crystal  symmetry  case  method  V/N [Å³/atom]  measured
rhombohedral barium metaplumbate  R-3  -  PBEsol  17  BaPbO3 (C2/m): volume 15.47 Å³/atom (diffraction)
cubic MgScCu4  F-43m  +1% uniaxial strain along [111]  HSE06  15  -
cubic Mn2OsSn  F-43m  -  PET-OMat-S (machine-learned potential)  15  -
rhombohedral tin monophosphide  R3m  -  LDA  25  -
Cu2InGaTe4  I-42m  +0.5% biaxial strain in the (001) plane  PET-MAD-S 1.6 (machine-learned potential)  29  -
rhombohedral CsO3Cl  R3m  -  LDA  16  volume 19.67 Å³/atom (298 K, diffraction)
tetragonal Ca6HfSe7S  I4mm  -  PBEsol  26  -
W2IrNi  Pmm2  -  MS-B86bl  14  -
rhombohedral Sc2HfN2  R-3m  -  LDA  14  -
tetragonal Ru5Co  P4/mmm  -  PBEsol  13  -
tetragonal CdHg2ZnTe4  P-4m2  +2% biaxial strain in the (110) plane  r2SCAN  34  -
tetragonal Ca8Zn3Ag  P422  -  PBEsol  30  -
Hf3ZrGe4Sb4  I4mm  at 3 GPa  HISS  20  -
cubic sodium antimonide  Fm-3m  +1% uniaxial strain along [001]  HSE06  26  unstrained Na3Sb (P63/mmc): volume 29.48 Å³/atom (diffraction)
tetragonal AgCuZnSiSe4  I-4  -  r2SCAN  23  -
tetragonal NiSn4  I4/mmm  +1.2% biaxial strain in the (001) plane  MACE-MPA-0 (machine-learned potential)  25  -